DFT results

With GLLB-SC, we obtain for defect chalcopyrite In2CdTe4 in #82 (2 GPa) a calculated lowest direct band-gap energy E_dir of 1.655 eV. Experimentally, In2CdTe4 (I-4) at ambient pressure has a smallest direct gap of 1.25 eV.
With HSE06, we obtain for Mg2Si in #225 (under biaxial strain of +2% in the (110) plane) a calculated lowest direct band-gap energy E_dir of 2.255 eV. When unstrained Mg2Si (Fm-3m) is measured, the smallest direct gap is 2.17 eV.
Calculations on alpha-GaAgO2 in #166 with r²SCAN yield a calculated lowest direct band-gap energy E_dir of 2.294 eV. As measured, GaAgO2 (Pna21) has a band gap of 2.2 eV (powder).
Calculations on ordered Hg0.25Zn0.75S0.625Se0.375 in #156 with PBEsol (remark: doubtful: the gap is so narrow that the bands may be crossed or inverted) yield a calculated lowest direct band-gap energy E_dir of 0.034 eV.
With rSCAN, we obtain for ordered Mg0.2Hg0.8S0.6Te0.4 in #119 a calculated lowest direct band-gap energy E_dir of 0.200 eV.
With HSE06+D3(BJ), we obtain for ScSb3SeTe5 in #160 a calculated lowest direct band-gap energy E_dir of 0.474 eV and a reciprocal of the direction-averaged inverse hole effective mass of 0.195 m_e.
With HSE06, we obtain for TiIn2ZnO6 in #146 ([0001] axis strained uniaxially by -3%) a calculated lowest direct band-gap energy E_dir of 4.226 eV.
Calculations on chalcopyrite SnCdP2 (shear strain of +4.5% between the [110] and [001] directions) with HSE06 yield a calculated lowest direct band-gap energy E_dir of 1.028 eV, a strain-induced change in total energy of 7.125 meV per atom and a shear stress of 1.988 GPa. In the lab, unstrained SnCdP2 (I-42d) shows a band gap of 1.17 eV.
With WC, we obtain for AlGaCdSSe3 in #1 (biaxially strained by +2% in the (001) plane, cell otherwise fixed) a calculated lowest direct band-gap energy E_dir of 1.703 eV.
With r2SCAN-L, we obtain for HfSi2GeO8 in Cmm2 (at 1.5 GPa) a calculated lowest direct band-gap energy E_dir of 3.000 eV.
With MS0, we obtain for Al3In3Sb2As4 in #156 (3 GPa) a calculated lowest direct band-gap energy E_dir of 0.731 eV.
Calculations on SnCdF6 in #225 (16 GPa) with rSCAN yield a calculated lowest direct band-gap energy E_dir of 4.746 eV.
Calculations on Li2Ga2S3Se in C2 with optB88-vdW yield a calculated lowest direct band-gap energy E_dir of 2.508 eV.
With M06-SX, we obtain for MgSe in #59 a calculated lowest direct band-gap energy E_dir of 3.770 eV. Experimentally, MgSe (zincblende, F-43m) has a band gap of 4.0 eV.
With GW (G0W0@r2SCAN), we obtain for ordered Si0.4375Ge0.5625 in #156 ([0001] axis strained uniaxially by +2.4%) a calculated lowest direct band-gap energy E_dir of 1.199 eV.
Calculations on Pb2S3 in C2/m with r2SCAN+rVV10+SOC yield a calculated lowest direct band-gap energy E_dir of 0.165 eV.